At the BEEF-vdW level, the (001) surface of Cu2HfSSe2 (space group C2/m) (19.9 Å film) shows a computed smallest direct gap of 0.694 eV.
According to HSE06, SrPtAs (strontium platinum arsenide) (space group I4_1md, no. 109) has a computed band gap of 0.00 eV. As measured, SrPtAs (P63/mmc) has a band gap of 0 eV (a metal, no gap).